DFT results

Q: What does SCAN+rVV10 give for tetragonal Lu$_{3}$ZnN (P4/mmm) (remark: doubtful: the cell isn't fully relaxed)?
A: The formation energy is -0.89 eV atom⁻¹.

Q: What does GGA-PBEsol give for tetragonal Sr$_{2}$Ca$_{2}$Bi$_{2}$Se (I4/mmm) (pressure: 2 GPa)?
A: The median ħω of optical transitions is 2.566 eV.

Q: What does SevenNet-l3i5 (machine-learned potential) give for trigonal TiNbNi$_{2}$Zn$_{2}$ (P$\bar{3}$m1) (remark: without LO-TO splitting)?
A: The highest phonon wavenumber at q = 0 (without LO–TO splitting) is 240 1/cm.

Q: What does HSE give for LiYTi2O6 (R3) (+0.5% uniaxial strain along [11-20])?
A: The volume is 10.9 Å³ per atom.

Task: estimate the DD-RSH-CAM result for monoclinic C$_{10}$Br$_{8}$N$_{2}$ (P2$_{1}$/c) (pressure: 3 GPa).
Answer: calculated E$_{gap}$ 4.13 eV

Task: estimate the PET-OMat-S (machine-learned potential) result for tetragonal Li$_{2}$MgSnTe$_{4}$ (I$\bar{4}$).
Answer: C44 13.21 GPa, Poisson's ratio from the Hill-averaged bulk and shear moduli 0.321, longitudinal wave speed c$_{L}$ in a polycrystal 2.898 km s⁻¹, polycrystalline transverse sound velocity 1.489 km s⁻¹ and elastic-constant Debye temperature T$_{D}$ 153.7 K

Q: What does GGA-PBEsol give for monoclinic Ni$_{3}$PtPd$_{3}$Al (C2/c)?
A: The formation energy is -0.26 eV atom⁻¹.

Q: What does PBEsol+SOC give for tetragonal Ti$_{2}$Fe$_{2}$Rh$_{2}$SiAl (P$\bar{4}$m2)?
A: The magnetic moment is 0.12 Bohr magnetons per atom.

Task: estimate the N12 result for trigonal Pb$_{6}$SSe$_{4}$Te (P3m1) (+1.2% equibiaxial strain in (0001)).
Answer: energy relative to the unstrained structure 1.645 meV atom⁻¹ and mean biaxial stress (tension positive) 0.815 GPa

Task: estimate the mBEEF result for SnGeO4 (Cmmm) (-2.4% biaxial strain in the (100) plane).
Answer: effective mass of electrons 0.24 m₀

Task: estimate the r2SCAN+rVV10 result for monoclinic Sn$_{2}$PtSe$_{6}$ (C2/m) (-1% equibiaxial strain in (001)).
Answer: energy relative to the unstrained structure 1.221 meV atom⁻¹ and mean biaxial stress (tension positive) -0.776 GPa

Experiment gives MgO (Fm-3m) at ambient pressure a volume of 9.33 Å³/atom (298 K, diffraction).
Q: What does optB88-vdW give for cubic magnesia (Pm$\bar{3}$m) (pressure: 12 GPa)?
A: The volume is 8.8 Å³ per atom.

Q: What does r²SCAN give for orthorhombic Au$_{2}$GaSn$_{2}$ (Cmc2$_{1}$) (-2.4% uniaxial deformation along [010])?
A: The unit cell dimension a is 4.324 Å, the b is 12.71 Å, the lattice constant c is 8.720 Å, the ρ$_{calc}$ is 9.717 g/cm^3, the mean nearest-neighbour distance is 2.684 Å and the shortest bond length from Ga to its first coordination sphere is 2.632 Å.

Task: estimate the r2SCAN+rVV10 result for rhombohedral Sn$_{2}$Si$_{5}$C$_{4}$Ge$_{3}$ (R3m) (pressure: 1 GPa).
Answer: N(E) within ~0.4 eV of E$_{F}$ 0.174 states/eV per atom

Q: What does r2SCAN+D3(BJ) give for triclinic VS$_{3}$ (P$\bar{1}$) (applied [100]–[010] shear of +3%)?
A: The largest atomic spin magnetic moment is 1.131 Bohr magnetons, the energy relative to the unstrained structure is 1.610 meV atom⁻¹ and the shear stress σ$_{s}$ is 0.976 GPa.

Task: estimate the GGA-PBEsol result for Sc3O (P63/mcm).
Answer: N(E) within ~0.2 eV of E$_{F}$ 1.000 states/eV per atom, polycrystalline shear modulus in the Voigt-Reuss-Hill approximation 55.38 GPa, isotropic Young's modulus in the Voigt–Reuss–Hill (VRH) scheme 136.8 GPa, C11 154.5 GPa, C12 58.50 GPa and C13 39.02 GPa

Q: What does r²SCAN give for tetragonal Ni$_{2}$AuZn (P4/mmm) (pressure: 7.5 GPa)?
A: The magnetic moment is 0.17 Bohr magnetons per atom.

Q: What does LDA give for tetragonal CrPt$_{6}$Bi (P4/mmm) (remark: doubtful: it includes the strain energy of another functional's geometry)?
A: The formation energy is -0.05 eV atom⁻¹.

Q: What does GW (G0W0 from r2SCAN) give for orthorhombic Cr$_{2}$OSBr$_{2}$ (Pmmn)?
A: The calculated E$_{gap}$ is 2.11 eV.

Task: estimate the PET-OMat-S (machine-learned potential) result for orthorhombic Au$_{2}$In$_{3}$Sb$_{2}$ (Fmm2) (pressure: 4 GPa).
Answer: volume 22.8 Å³ per atom

Task: estimate the GGA-PBEsol result for tetragonal Mg$_{2}$AuInS$_{4}$ (I$\bar{4}$2m) (+3% biaxial strain in (001), no Poisson relaxation).
Answer: effective mass of electrons 0.15 m₀

Task: estimate the GGA-PBEsol result for cubic Mn$_{23}$C$_{6}$ (Fm$\bar{3}$m) (pressure: 1.5 GPa) (remark: doubtful).
Answer: Poisson's ratio from the Hill-averaged bulk and shear moduli 0.269, longitudinal wave speed c$_{L}$ in a polycrystal 7.532 km s⁻¹, polycrystalline transverse sound velocity 4.234 km s⁻¹ and elastic-constant Debye temperature T$_{D}$ 669.0 K

Q: What does EAM (force field) give for monoclinic Ag$_{6}$Cu (C2/m)?
A: The polycrystalline shear modulus in the Voigt-Reuss-Hill approximation is 30.09 GPa, the isotropic Young's modulus in the Voigt–Reuss–Hill (VRH) scheme is 82.75 GPa, the Poisson's ratio from the Hill-averaged bulk and shear moduli is 0.375, the longitudinal wave speed c$_{L}$ in a polycrystal is 3.819 km s⁻¹, the polycrystalline transverse sound velocity is 1.709 km s⁻¹ and the elastic-constant Debye temperature T$_{D}$ is 226.1 K.

Task: estimate the GGA-PBEsol result for tetragonal MgCd$_{2}$S$_{2}$Se (I4mm) (remark: doubtful: the gap is so narrow that the bands may be crossed or inverted).
Answer: calculated smallest valence-to-conduction band gap at the same k-point 1.317 eV